Simulation summary

* Fe3N8 (R-3m, No. 166), 120° magnetic order: HSE06 hybrid DFT calculated band gap 0.00 eV
* C10H8BrP3O2 (P2_1/m, No. 11): DFT-LDA effective mass of electrons 2.37 m_e
* Ag7Zr6F31 (R-3, No. 148), ε_[11-20] = +0.5%, uniaxial: HSE06 hybrid DFT mean atomic volume 12.8 Å^3/atom; vs measured: unstrained Ag7Zr6F31 (R-3): volume 12.61 Å³/atom (diffraction)
* CuInSn2O6 (R3, No. 146): DFT (PBEsol) mean atomic volume 12.4 Å^3/atom